{"compound": "Ba3Ti3O8", "space_group": "Cmcm, orthorhombic", "method": "r²SCAN+rVV10", "heat of formation [eV/atom]": -3.32}
{"compound": "MnFeAl4", "space_group": "Cmmm, orthorhombic", "system": "spin polarisation off", "method": "DFT (r2SCAN)", "heat of formation [eV/atom]": -0.15}
{"compound": "AlHf4N3", "space_group": "P63/mmc", "method": "DFT (PBEsol)", "heat of formation [eV/atom]": -1.53}
{"compound": "changchengite (BiIrS)", "method": "DFT (r2SCAN)", "heat of formation [eV/atom]": -0.34}
{"compound": "BaPt2Al", "space_group": "Pmmn", "method": "DFT (r2SCAN)", "heat of formation [eV/atom]": -0.99}
{"compound": "Cu2ZnSiTe3S", "space_group": "Cm, monoclinic", "method": "hybrid DFT (HSE06)", "heat of formation [eV/atom]": -0.38}
{"compound": "La3PtSn", "space_group": "Pnma, orthorhombic", "method": "DFT (r2SCAN)", "heat of formation [eV/atom]": -0.97}
{"compound": "Cu2HgSiSe2S2", "space_group": "C2, monoclinic", "method": "DFT (r2SCAN)", "heat of formation [eV/atom]": -0.42}
{"compound": "Pr4Rh7Sb6", "space_group": "Im-3m, cubic", "method": "DFT (r2SCAN)", "heat of formation [eV/atom]": -0.91}
{"compound": "LuAP", "space_group": "Pnma, orthorhombic", "method": "r²SCAN+rVV10", "heat of formation [eV/atom]": -3.68}
{"compound": "Th2PI2", "space_group": "P-3m1, trigonal", "method": "r²SCAN+D4", "heat of formation [eV/atom]": -1.54}
{"compound": "BaGa2GeSe6", "space_group": "P1", "method": "r²SCAN+rVV10", "heat of formation [eV/atom]": -0.98}
{"compound": "molybdenum ditelluride", "space_group": "P2_1/m, monoclinic", "observed": "formation enthalpy = -84 kJ/mol (powder, 298.15 K, quoted from O'Hare and Hope)", "method": "r²SCAN+D4", "heat of formation [eV/atom]": -0.30}
{"compound": "Li7O2BrCl2", "space_group": "I4/mmm", "method": "DFT (r2SCAN)", "heat of formation [eV/atom]": -1.95}
{"compound": "La", "space_group": "P63/mmc", "system": "no spin", "method": "DFT (r2SCAN)", "heat of formation [eV/atom]": 0.01}
{"compound": "RaSr2O3", "space_group": "P-3m1, trigonal", "method": "DFT (r2SCAN)", "heat of formation [eV/atom]": -2.79}
{"compound": "ZrTi2N4", "space_group": "Cmcm", "method": "DFT (r2SCAN)", "heat of formation [eV/atom]": -1.73}
{"compound": "Ti7GeO16", "space_group": "Pc, monoclinic", "method": "DFT (r2SCAN)", "heat of formation [eV/atom]": -3.12}
{"compound": "LaIr2B2C", "space_group": "I4/mmm, tetragonal", "method": "DFT (PBEsol)", "heat of formation [eV/atom]": -0.57}
{"compound": "InAl2N3", "space_group": "Cmc21", "method": "HSEsol", "heat of formation [eV/atom]": -1.07}
{"compound": "V12Ge3P", "space_group": "Pmmm", "method": "DFT (r2SCAN)", "heat of formation [eV/atom]": -0.47}
{"compound": "Ca12Fe3InAl4Zr8Si4O48", "space_group": "C2", "method": "r²SCAN+U", "heat of formation [eV/atom]": -3.34}
{"compound": "Ag4BiZn7In4Te16", "space_group": "I-4, tetragonal", "method": "HSEsol", "heat of formation [eV/atom]": -0.38}
{"compound": "NaSr2Ge3O8(OH)", "space_group": "P-1, triclinic", "method": "DFT (r2SCAN)", "heat of formation [eV/atom]": -2.21}
{"compound": "MgNi4O8", "space_group": "R-3m, rhombohedral", "method": "r²SCAN+U", "heat of formation [eV/atom]": -1.19}
{"compound": "Y2Ir6B", "space_group": "Fm-3m, cubic", "method": "DFT (r2SCAN)", "heat of formation [eV/atom]": -0.71}
{"compound": "LuRh3C", "space_group": "Pm-3m", "method": "r²SCAN+rVV10", "heat of formation [eV/atom]": -0.59}
{"compound": "Mo54N", "space_group": "P-4m2", "system": "no spin", "method": "DFT (r2SCAN)", "heat of formation [eV/atom]": 0.03}
{"compound": "Cu2GeTeS2", "space_group": "Cc, monoclinic", "method": "hybrid DFT (HSE06)", "heat of formation [eV/atom]": -0.35}
{"compound": "ScAsTe4", "space_group": "Cmc2_1, orthorhombic", "system": "spin polarisation off", "method": "rev-vdW-DF2", "heat of formation [eV/atom]": -0.50}
{"compound": "La2Ni2Sn", "space_group": "Immm, orthorhombic", "method": "DFT (r2SCAN)", "heat of formation [eV/atom]": -0.53}
{"compound": "YAgSn", "space_group": "P63mc", "method": "DFT (r2SCAN)", "heat of formation [eV/atom]": -0.67}